Calculated properties

Task: estimate the r²SCAN result for Ti6CN in P-31c.
Answer: formation energy from the elements -0.78 eV/atom

Q: What does r²SCAN+rVV10 give for SrCa₂P₂ in No. 164?
A: The formation energy from the elements is -1.35 eV/atom.

Q: What does r²SCAN+rVV10 give for Sb₂TeSe₂ in No. 160?
A: The formation energy from the elements is -0.23 eV/atom.

Task: estimate the r²SCAN+rVV10 result for LiCaBr₃ in No. 11.
Answer: formation energy from the elements -2.06 eV/atom

Task: estimate the r²SCAN result for FeNi₈ in No. 162.
Answer: formation energy from the elements -0.04 eV/atom

Task: estimate the r²SCAN result for CrTa2S6 in C2/m.
Answer: formation energy from the elements -1.11 eV/atom

Task: estimate the r²SCAN result for Sc₄Ir₇Ge₆ in No. 229.
Answer: formation energy from the elements -0.93 eV/atom

Q: What does r²SCAN give for TiFe in Pm-3m?
A: The formation energy from the elements is -0.23 eV/atom.
As measured, TiFe (Pm-3m) has a formation enthalpy of -45 kJ/mol (298 K, solution calorimetry in liquid Al).